DFT results

κ-aluminum oxide, +3% shear, axes [001] and [010] / PBE / mean nearest-neighbour (NN) spacing: 1.814 Å / min. O–1NN distance: 1.757 Å / maximum distance from O to its first-shell neighbors: 2.350 Å
FeCl2 (space group C2/m), on the lattice of MnCl2 / optB86b-vdW / net magnetization: 0.0 μB/atom; vs measured: unstrained FeCl2 (R-3m): saturation moment per atom = 1.467 μB (single crystal, in a saturating field, 4.2 K, saturation magnetisation above the metamagnetic transition)
potassium lutetium sulfide (space group #166), +3% equibiaxial strain in (10-10) / PET-OMat-S+D3(BJ) (machine-learned potential) / average volume per atom: 25 Å^3/atom; vs measured: unstrained KLuS2 (R-3m): volume = 24.61 Å³/atom (301 K, diffraction)
Cd₃SeTe₂ (space group #21), -1.5% equibiaxial strain in (100) / MACE-MPA-0 (machine-learned potential) / E_strained − E_unstrained: 2.954 meV atom⁻¹ / average in-plane stress (σ_xx + σ_yy)/2 (tensile > 0): -1.034 GPa
NbCoAl₂ (space group #123), FM state / PBEsol / average volume per atom: 14 Å^3/atom
CeAuSb₂ (space group #129) / PBE (remark: doubtful) / density of states N(E) averaged over approximately E_F ± 0.2 eV: 1.112 states/eV per atom / DOS spin polarization near E_F: 65.84 %
Mo₂As₃ (space group #12) / PBEsol / formation energy from the elements: -0.3 eV atom⁻¹
CsCl-type LiHg (space group Pm-3m), on the lattice of LiIn / PBEsol (remark: doubtful; without LO-TO splitting) / highest Γ-point phonon frequency: 251 1/cm
ScIn2AlO6 (space group Cm), +0.5% uniaxial strain along [100] / PBE / maximum distance from In to its first-shell neighbors: 2.310 Å / mean transverse normal strain: -0.138 %
Ga4Te2SeS (space group P3m1), -2.4% uniaxial strain along [11-20], other dimensions held / MACE-MPA-0+D3(BJ) (machine-learned potential) / E_strained − E_unstrained: 3.390 meV atom⁻¹ / stress along the uniaxial loading direction (positive for tension): -1.717 GPa
SrBaZr2O6 (space group P4/mmm) / PBE (remark: doubtful) / hole effective mass m_h* harmonically averaged over directions: 1.261 mₑ
LaYTi₂O₆ (space group #225) / PBEsol / average volume per atom: 12 Å^3/atom
ordered Sn₀.₂₅Si₀.₇₅ (space group #164) / PBE0 / theoretical VBM–CBM gap: 1.2 eV
Lu5Sn3 (space group P63/mcm) / PBEsol / second-order elastic constant C44: 47.44 GPa / Poisson's ratio (Voigt–Reuss–Hill average): 0.219 / longitudinal sound velocity v_l (polycrystalline): 3.755 km s⁻¹ / speed of sound (shear waves, polycrystal): 2.254 km s⁻¹ / elastic Debye temperature θ_D: 252.6 K
Ca₂GaPb (space group #38) / r²SCAN (remark: doubtful: it includes the strain energy of another functional's geometry) / formation energy from the elements: -0.6 eV atom⁻¹
Pb₂Si₃C₃Sn₂ (space group #160) / rev-vdW-DF2 / formation energy from the elements: 0.4 eV atom⁻¹
ordered Sn₀.₅Si₀.₅O₂ (space group #65), +4.5% shear, axes [010] and [100] / PBE / hole effective mass m_h* harmonically averaged over directions: 1.676 mₑ
aluminum arsenide (space group #205) / PET-OMat-S (machine-learned potential) / minimum optical phonon frequency ω_min at the Γ point (imaginary modes negative): 82.17 1/cm
Ge₂COS (space group #9), +1.5% equibiaxial strain in (001) / PBE / hole effective mass m_h* harmonically averaged over directions: 1.616 mₑ / E_strained − E_unstrained: 2.609 meV atom⁻¹ / average in-plane stress (σ_xx + σ_yy)/2 (tensile > 0): 1.665 GPa
CdHgZnS3 (space group P3m1), +1% biaxial strain in the (0001) plane / PBE+D3(BJ) / E_strained − E_unstrained: 1.344 meV atom⁻¹ / average in-plane stress (σ_xx + σ_yy)/2 (tensile > 0): 0.970 GPa
ordered CdSe₀.₅S₀.₅ (space group #123) / LDA (remark: doubtful) / density of states N(E) averaged over approximately E_F ± 0.4 eV: 0.156 states/eV per atom
YbNi2SiGe (space group I4mm), +6.75% shear strain between [100] and [001] / PBE / density of states N(E) averaged over approximately E_F ± 0.2 eV: 0.602 states/eV per atom / E_strained − E_unstrained: 11.65 meV atom⁻¹ / τ: 3.510 GPa
LaCo2B2 (space group I4/mmm), +0.8% biaxial strain in the (001) plane / LDA / average volume per atom: 13 Å^3/atom
Cs2AuSbCl6 (space group P4/mmm) / PBEsol / cell length a: 5.223 Å / unit cell dimension c: 11.08 Å / volumetric mass density: 4.379 g cm⁻³ / mean nearest-neighbour (NN) spacing: 2.797 Å / min. Cl–1NN distance: 2.612 Å / maximum distance from Cl to its first-shell neighbors: 2.921 Å
HfNb₂C₃ (space group #12) / LDA / density of states N(E) averaged over approximately E_F ± 0.4 eV: 0.321 states/eV per atom
ordered CdS₀.₁₂₅Te₀.₈₇₅ (space group #47) / PBEsol / formation energy from the elements: -0.3 eV atom⁻¹
orthorhombic TiNiSi (space group #62), +2% (001) biaxial strain, out-of-plane dimension fixed / CHGNet 0.3.0 (machine-learned potential) / E_strained − E_unstrained: 8.961 meV atom⁻¹ / average in-plane stress (σ_xx + σ_yy)/2 (tensile > 0): 5.476 GPa
MgSn₅O₆ (space group #8) / PBE+D3(BJ) / cell length a: 10.81 Å / b: 5.433 Å / unit cell dimension c: 7.171 Å / volumetric mass density: 5.728 g cm⁻³ / mean nearest-neighbour (NN) spacing: 2.130 Å / conventional-cell β: 100.7 degrees
gold(I) bromide, freestanding sheet, uniaxially strained in-plane by +3%, normal to a shortest lattice vector / HSEsol / theoretical VBM–CBM gap: 3.0 eV
corundum-type indium(III) oxide / PBEsol / average volume per atom: 13 Å^3/atom; vs measured: volume = 12.61 Å³/atom (diffraction)
InGa₅P₅As (space group #156), under uniaxial strain of +2% in the [0001] direction / revPBE / average volume per atom: 23 Å^3/atom
ordered In₀.₅Ga₀.₅AlO₃ (space group #146), -1.2% equibiaxial strain in (0001) / PBEsol / perpendicular strain ε_⊥ along the (0001) normal: 0.854 %